Simulation summary

At the PBE level, the (11-20) surface of ScCdInO4 (R3m) (7.0 Å film) shows an E_vac − E_VBM of 5.63 eV.
According to PET-OMAD-S (machine-learned potential), a two-dimensional crystal of HfTeS (remark: doubtful: the cell and its end members may not have kept one structure) has a ΔE_mix vs. isostructural 2D HfS2 and 2D HfTe2 of 7.300 meV atom⁻¹.
According to PBEsol+D3, the Cd2MgS2Se(11-20) surface (#156) (4.2 Å thin film) has a theoretical minimum vertical band gap of 2.635 eV.
According to PBEsol, In3GaSb2As2 (#25) has an energy of mixing ΔE_mix (reference states: GaIn3As4 and GaIn3Sb4, both in space group Pmm2) of 21.48 meV atom⁻¹.
At the PBEsol level, GaCu2BSe4 (#82) shows a hole effective mass (harmonic mean over directions) of 0.338 m_0, a Hill-averaged shear modulus G_H of 37.88 GPa, an isotropic Young's modulus in the Voigt–Reuss–Hill (VRH) scheme of 98.83 GPa, an elastic stiffness c11 of 117.8 GPa and an elastic stiffness c12 of 66.06 GPa.
According to LDA, O_{B} (site 1 of 2) in Rh6B2Sn5 (#189) (1 out of 4) has a DOS near E_F (about ±0.4 eV) of 0.458 states/eV per atom.
At the r²SCAN+rVV10 level, W3NbSe8 (#25) (remark: doubtful) shows a DOS near E_F (about ±0.4 eV) of 0.249 states/eV per atom.
According to PBEsol, orthorhombic platinum silicide has a formation enthalpy of -0.74 eV per atom. In experiments on PtSi (Pnma), the formation enthalpy is -120 kJ/mol, or -0.62 eV/atom (298.15 K).
According to r2SCAN, Ga_{Si} (next to 4 Ge) in Ge3Si2C (#156) (1 out of 8) has a substitution energy of 0.13 eV.
At the MACE-MPA-0+D3(BJ) (machine-learned potential) level, In2Ga3AlSb5As (Cm) shows a K_0 of 53 GPa.
According to LDA, GaIn3Se2S2 (#160) (+2.4% biaxial strain in the (0001) plane, indexed on the ordered cell) has a theoretical HOMO-LUMO energy gap ΔE_HL of 0.156 eV.
At the HSE06@PBE level, a sheet of AgNO2 (Imm2) (1 layer) shows a theoretical minimum vertical band gap of 3.336 eV.
According to EAM (force field), the Mo2W3(010) surface (#69) (6.7 Å thin film) has a surface formation energy of 2.40 J m⁻².
According to PET-MAD-S 1.6+D3(BJ) (machine-learned potential), Bi2S2BrCl (#31) has a Hill-averaged shear modulus G_H of 12.16 GPa, an isotropic Young's modulus in the Voigt–Reuss–Hill (VRH) scheme of 31.17 GPa, a maximum phonon frequency at Γ (simulation cell) of 298.1 1/cm, an energy of mixing ΔE_mix (reference states: BiSBr and BiSCl, both in space group Pnma) of 1.589 meV atom⁻¹ and a Poisson's ratio from the Hill-averaged bulk and shear moduli of 0.282.
At the PBEsol level, a (110) slab of silver gallium oxide (AgGaO2) (#122) (3.6 Å thin film) shows a mean NN distance of 1.928 Å, a slab thickness d between the centres of the outermost atoms of 1.942 Å and a shortest interatomic distance d_min of 1.886 Å.
At the PBEsol+D3 level, a (001) slab of zinc metastannate (ZnSnO3) (#12) (18.0 Å thin film) shows a theoretical minimum vertical band gap of 1.184 eV. Experimentally, bulk ZnSnO3 (R-3) has a band gap of 3.7 eV (powder, optical absorption).
According to PBE+D3(BJ), a two-dimensional crystal of ZrHfN2I2 (#160) (layer count 2) (remark: doubtful) has an E_vac − E_VBM of 4.92 eV.
At the PBEsol level, the Ga3P2Sb(11-20) surface (#156) (4.0 Å thin film) shows an E_vac − E_VBM of 5.30 eV.
According to LDA, Sr_{K} in bütschliite CaK2C2O6 (1 out of 8) has a theoretical largest energy gap near the Fermi level of 4.039 eV and a theoretical HOMO-LUMO energy gap ΔE_HL of 0.000 eV.
At the PBEsol level, V_{Cu}^0 (next to 2 O) in Cu8O3S (#111) (supercell of 24 atoms) shows a mean outward relaxation of the nearest neighbours around the defect of -0.181 Å and a greatest distance moved by any host atom of 0.340 Å.
According to r2SCAN, GaIn2AlTe4 (#23) has an atomic volume of 30.8 A^3/atom.
According to LDA, Pt2CuAl6 (P-3m1) has a DOS near E_F (about ±0.4 eV) of 0.345 states/eV per atom.
At the RPBE level, V_{Ti}^0 (next to 3 C and 3 N) in Ti2CN (#166) (supercell of 32 atoms) shows a DOS near E_F (about ±0.4 eV) of 0.265 states/eV per atom.
At the PBEsol level, a two-dimensional crystal of BiSb3TeSe5 shows a conduction band minimum below the vacuum level of 4.92 eV.